compound & symmetry & system & functional & remark & result & experimental value \\
\hline
ordered Ga0.75Al0.25N & Amm2 & - & HSE06@PBE & - & calculated band gap E_g 3.5 eV & Ga0.75Al0.25N (alloy, amorphous): optical gap 4.1 eV (film, from transmission cutoff near 300 nm, UV-visible transmission) \\
hcp zinc & - & biaxially strained by +0.75% in the (11-20) plane & SevenNet-l3i5 (machine-learned potential) & - & strain energy 0.418 meV/atom; ⟨σ_∥⟩ (tension positive) 0.577 GPa & - \\
ordered Ge0.25Si0.75 & R3m & - & DFT-r2SCAN & - & lowest Γ-point phonon frequency excluding acoustic modes (imaginary reported as negative) 101.2 cm-1 & - \\
Cu3Au-type ZnPt3 & - & - & MS2 & - & cell volume per atom 14 Å^3/atom & volume 14.75 Å³/atom (diffraction) \\
Mn2PI & Cm & - & MACE-MPA-0 (machine-learned potential) & doubtful & compression modulus 34 GPa & - \\
RuZrSr2O6 & P4/mmm & - & DFT-PBEsol & not the ground state; doubtful: a missing or small moment may come from starting with too little spin, or none & average DOS within approximately ±0.2 eV of the Fermi level 0.400 states/eV per atom; spin polarization near the Fermi level 11.09 %; highest spin magnetic moment among all atomic sites 0.577 μ_B & - \\
In4Se3S & R3m & - & PBE+D3(BJ) & - & cell volume per atom 29 Å^3/atom & - \\
niobium diantimonide (NbSb2) & C2/m & biaxially strained by -0.8% in the (010) plane & DFT-PBEsol & - & cell volume per atom 22 Å^3/atom & unstrained NbSb2 (C2/m): volume 22.25 Å³/atom (130 K, diffraction) \\